Simulation summary

With PBEsol, we obtain for ZnCr2O4 (Fd-3m) (remark: not the ground state) a unit-cell parameter a of 8.301 Å, a mass per unit volume of 5.419 g cm⁻³, an average nearest-neighbor distance of 1.972 Å, a min. Zn–1NN distance of 1.969 Å and a longest Zn–neighbour distance in the first coordination sphere of 1.969 Å. Measurements on ZnCr2O4 (Fd-3m) find a = 8.352 Å (zincochromite, spinel type) and a density of 5.3 g/cm³ (cubic spinel, specific gravity).

With PET-OMat-S (machine-learned potential), we obtain for orthorhombic ZrTi2N3 (#65) a S-wave velocity of the polycrystalline material of 4.804 km s⁻¹ and a Debye temperature ΘD from the average sound velocity of 724.1 K.

Calculations on wurtzite SiC (initialized in the wurtzite phase) with SevenNet-0 (machine-learned potential) yield a mean atomic volume of 10.5 Å³ per atom. In the lab, SiC (P63mc) shows a volume of 10.34 Å³/atom (diffraction).

Calculations on a 2D sheet of Hf4S3Te3Se2 (biaxially strained in plane by -1%) with PBEsol yield a WF of 5.03 eV.

Calculations on trigonal ZrTe2 (#164) (at 4 GPa) with PBE+D3(BJ) yield a lowest optical phonon frequency at Γ (imaginary shown as negative) of 107.3 cm-1.

Calculations on CuPt-ordered In0.5Ga0.5P (#160) ((0001) plane strained biaxially by +1.5%, remaining dimensions unchanged) with MACE-MPA-0+D3(BJ) (machine-learned potential) yield a lowest optical phonon frequency at Γ (imaginary shown as negative) of 67.34 cm-1.

Calculations on NiPS3 (C2/m) (-1% biaxial strain in the (001) plane) with PBE+D3(BJ) yield a net spin moment of 0.00 μ_B/atom.

Calculations on a 2D sheet of HfTaSe4 (biaxially strained in plane by +1.5%) with PBEsol+SOC yield a calculated energy gap of 0.00 eV.

Calculations on C15 ZrZn2 (#227) with PBEsol (remark: doubtful: it includes the strain energy of another functional's geometry) yield a formation energy from the elements of -0.30 eV/atom. Measurements on it find a formation enthalpy of -148 kJ/mol (298 K).

With LDA, we obtain for cubic PbTiO3 (#221) a lowest optical phonon frequency at Γ (imaginary shown as negative) of -131.7 cm-1.

Calculations on rhombohedral PbSc2SnO6 (#155) with MACE-MPA-0 (machine-learned potential) (remark: without LO-TO splitting) yield a maximum zone-center phonon frequency (no LO-TO splitting) of 676 cm-1.

Calculations on a 2D sheet of GeSe with PBE yield an electron affinity of 3.39 eV.

With SCAN, we obtain for tetragonal Hg3S2Se (#119) a mean atomic volume of 26.8 Å³ per atom.

With PBEsol, we obtain for tetragonal Si (#139) a mean atomic volume of 14.2 Å³ per atom. Measurements on Si (Fd-3m) find a volume of 20.02 Å³/atom (298 K, diffraction).

With PBEsol, we obtain for monoclinic ordered Pt2Ge0.25Si0.75 (#10) ((001) plane strained biaxially by +1%, remaining dimensions unchanged) a DOS near EF (about ±0.4 eV) of 0.272 states/eV per atom, an E_strain of 4.884 meV per atom and an average of the two in-plane principal stresses (tension taken as positive) of 4.857 GPa.

Calculations on monoclinic La4O3Se3 (#10) with PBEsol yield an average distance from the Se site to its first coordination shell of 2.964 Å.

Calculations on Al (R-3m) with r2SCAN yield a mass per unit volume of 1.919 g cm⁻³, an average nearest-neighbor distance of 2.609 Å, a unit-cell parameter a of 7.092 Å, a lattice parameter c of 19.29 Å and an average distance from the Al site to its first coordination shell of 2.687 Å. In experiments on Al (cubic, Fm-3m), the density is 2.7 g/cm³ (293 K).

Calculations on monoclinic ordered Mg0.5Zn0.5O (#8) (+1% isotropic strain within the (100) plane) with r2SCAN yield a calculated energy gap of 2.56 eV. When Mg0.5Zn0.5O (alloy) is measured, the band gap is 4.5 eV (film).

Calculations on rhombohedral KAsCO (#160) with r2SCAN yield a unit-cell parameter a of 4.928 Å, a lattice parameter c of 15.67 Å, a mass per unit volume of 2.147 g cm⁻³ and an average nearest-neighbor distance of 1.753 Å.

Calculations on cubic Co3Pt (#221) (at 15 GPa) with LDA yield a net spin moment of 1.24 μ_B/atom.

With LDA, we obtain for tetragonal BaTiO3 (P4mm) a mean atomic volume of 12.4 Å³ per atom. In the lab, BaTiO3 (P4mm) shows a volume of 12.86 Å³/atom (diffraction).

With PBEsol, we obtain for D022 VNi3 a DOS near EF (about ±0.2 eV) of 0.659 states/eV per atom, an average electron speed at the Fermi level of 2.743 10⁵ m/s, a Drude plasma energy ħω_p averaged over directions of 3.873 eV, an in-plane Drude plasma frequency of 3.910 eV, an unscreened plasma frequency along c of 3.796 eV and an orientationally averaged ρλ figure of merit of 11.63 10⁻¹⁶ Ω m².

Calculations on Hf2Si4CGe5 (P3m1) with PET-OMat-S (machine-learned potential) yield a lowest optical phonon frequency at Γ (imaginary shown as negative) of -41.77 cm-1.

Calculations on cubic TiPdSn (#216) (constrained to the HfPdSn lattice) with HSE06 yield a calculated energy gap of 0.74 eV.

Calculations on trigonal WNb2C3 (#164) (+1% isotropic strain within the (0001) plane) with PBE yield a DOS near EF (about ±0.2 eV) of 0.412 states/eV per atom, an E_strain of 3.742 meV per atom and an average of the two in-plane principal stresses (tension taken as positive) of 5.681 GPa.

With PBE, we obtain for orthorhombic SrEuAl8 (#65) (-4.5% isotropic strain within the (001) plane) a highest spin moment of any atom of 6.528 μ_B, an E_strain of 34.70 meV per atom and an average of the two in-plane principal stresses (tension taken as positive) of -5.872 GPa.

Calculations on WMo7N8 (Cm) with revPBE yield a formation energy from the elements of -0.47 eV/atom.

Calculations on TiVO4 (I-4m2) (-2% biaxial strain in the (110) plane) with PBE yield a (110) out-of-plane strain of 2.105 %.

With PBEsol, we obtain for CdZn4SSe4 (Imm2) (+2.4% shear strain between [001] and [100]) a hole effective mass (harmonic mean over directions) of 0.234 mₑ, an E_strain of 1.477 meV per atom and a shear stress σs of 0.864 GPa.

Calculations on Sn3ZnS2Se2 (I4/mmm) with PET-MAD-S 1.6 (machine-learned potential) yield a formation energy from the elements of -0.40 eV/atom.

Calculations on CaMnF2I2 (R-3m) with PET-OMat-S (machine-learned potential) (remark: without LO-TO splitting) yield a maximum zone-center phonon frequency (no LO-TO splitting) of 420 cm-1.

With PBEsol, we obtain for a 2D sheet of SnPtS3Se (uniaxially strained by +6% along a shortest lattice vector, transverse dimensions unchanged) (remark: doubtful) an ionisation energy of 6.23 eV.